With r²SCAN+rVV10, we obtain for Cu2BeGeSe4 in No. 121 a density of 5.43 g/cm³, an energy above competing phases of 35 meV/atom, a cohesive energy of 3.80 eV/atom and a states at Fermi level of 0.01 per eV per atom.
With r2SCAN, we obtain for FeNiGa in P-3m1 a density of 8.58 g/cm³, an energy above competing phases of 68 meV/atom, a cohesive energy of 4.26 eV/atom and a states at Fermi level of 0.37 per eV per atom.
Calculations on the Ba3SrGe2(100) surface in No. 11 with RPBE (remark: on (100), N next to Ba, H to Ba and Ge) yield a barrier to splitting gaseous NH3 in RPBE of 0.33 eV, a barrier to splitting adsorbed NH3 in RPBE of 0.76 eV and a transition-state energy for splitting NH3 in RPBE of 0.33 eV.
With G0W0 from r²SCAN, we obtain for NaAlTeS in C2/c (against: water) a computed band gap by G0W0 of 3.86 eV.
Calculations on LuTa2C3 in No. 71 with r2SCAN yield a density of 13.34 g/cm³, an energy above competing phases of 8 meV/atom, a cohesive energy of 7.91 eV/atom and a states at Fermi level of 0.25 per eV per atom.
Calculations on Mn2AuTe6 in No. 61 with r2SCAN yield a bulk modulus of 44 GPa.
Calculations on Sc4P3 in No. 220 with r2SCAN yield a volume of 17.8 Å³/atom.
Calculations on RbNaCa2Re2O10 in No. 129 with HSE06 yield a computed least direct gap of 3.29 eV.
Calculations on K4Sc14S21 in C2/m with r2SCAN yield a bulk modulus of 47 GPa.
Calculations on the Ba7Nb2O12(01-12) surface in No. 155 with r2SCAN (remark: on (01−12), next to Ba and O) yield a barrier to splitting gaseous H2 in r2SCAN of 0.02 eV, a barrier to splitting adsorbed H2 in r2SCAN of 0.17 eV, a transition-state energy for splitting H2 in r2SCAN of 0.02 eV and an energy of H2's fragments side by side in r2SCAN of -0.16 eV.
Calculations on Be3WN4 in P-43m with HSE06 yield a formation energy of -0.82 eV/atom.
Calculations on Ba12BiV7O30(O2) in No. 8 with r2SCAN yield a density of 5.40 g/cm³, an energy above competing phases of 41 meV/atom and a cohesive energy of 5.85 eV/atom.
Calculations on Al2Ge2O7 in No. 15 with a search for surface states (r²SCAN) (remark: may differ on a face or cut of like energy) yield a computed part of the gap that surface states fill of 0.24 eV, a computed reach of filled surface states into the gap of 0.05 eV and a computed reach of empty surface states into the gap of 0.19 eV.
Calculations on V2W10N13 in No. 127 with r2SCAN yield a volume of 11.0 Å³/atom.
Calculations on Mg38GeO40 in No. 10 with r2SCAN yield a bulk modulus of 163 GPa.
Calculations on CaTh4(AsO4)6 in No. 119 with r2SCAN yield a magnetic moment of 0.00 μB/atom.
With r2SCAN, we obtain for Sc2GeSe in No. 141 a volume of 20.8 Å³/atom.
With HSE06, we obtain for CaAlSnN3 in R3m a magnetic moment of 0.00 μB/atom.
Calculations on the CoTi3TaO10(001) surface in No. 12 (on: cation) with r2SCAN yield an adsorption energy of H2O on a metal or metalloid ion of -1.27 eV, an adsorption energy of NH3 on a metal or metalloid ion of -1.90 eV and an adsorption energy of H2O on a metal or metalloid ion less that of NH3 of 0.63 eV.
Calculations on the (31-2) surface of Sc4ZrN4 in C2/m with r2SCAN yield a surface energy of 1.43 J/m2.
With r²SCAN+rVV10, we obtain for Li3TlGa2O6 in No. 7 a bulk modulus of 87 GPa.
Calculations on Ag3Sn5P6 in No. 121 with r2SCAN yield a computed band gap of 0.66 eV.
With r2SCAN, we obtain for the OsGa2(001) surface in No. 70 a surface energy of 1.97 J/m2.
With r2SCAN, we obtain for PbSnO4 in No. 60 a formation energy of -1.37 eV/atom.
With r2SCAN, we obtain for Ta6Au7C4 in No. 166 a bulk modulus of 200 GPa.
Calculations on the (120) surface of Ir6BeGa4Al in P21 with r2SCAN yield a surface energy of 2.01 J/m2.
With r²SCAN+rVV10, we obtain for the La2Au2In(211) surface in No. 127 a work function of 3.20 eV.
With HSE06, we obtain for Na2HfGeO5 in P21/c a computed band gap of 5.08 eV.
Calculations on MoAs23Te24Se24 in P1 with r²SCAN+rVV10 yield a density of 5.45 g/cm³, an energy above competing phases of 61 meV/atom, a cohesive energy of 2.84 eV/atom and a states at Fermi level of 0.00 per eV per atom.
With r2SCAN, we obtain for ScHf4N4 in No. 12 a formation energy of -1.78 eV/atom.
Calculations on magnesium aluminium oxide (MgAl2O4) in No. 63 with r2SCAN yield a bulk modulus of 218 GPa. Measurements on it find a bulk modulus of 204 GPa (powder, X-ray diffraction in a helium-loaded diamond anvil cell).
With r2SCAN, we obtain for the Ba16OsW7O40(100) surface in No. 8 a surface energy of 0.62 J/m2.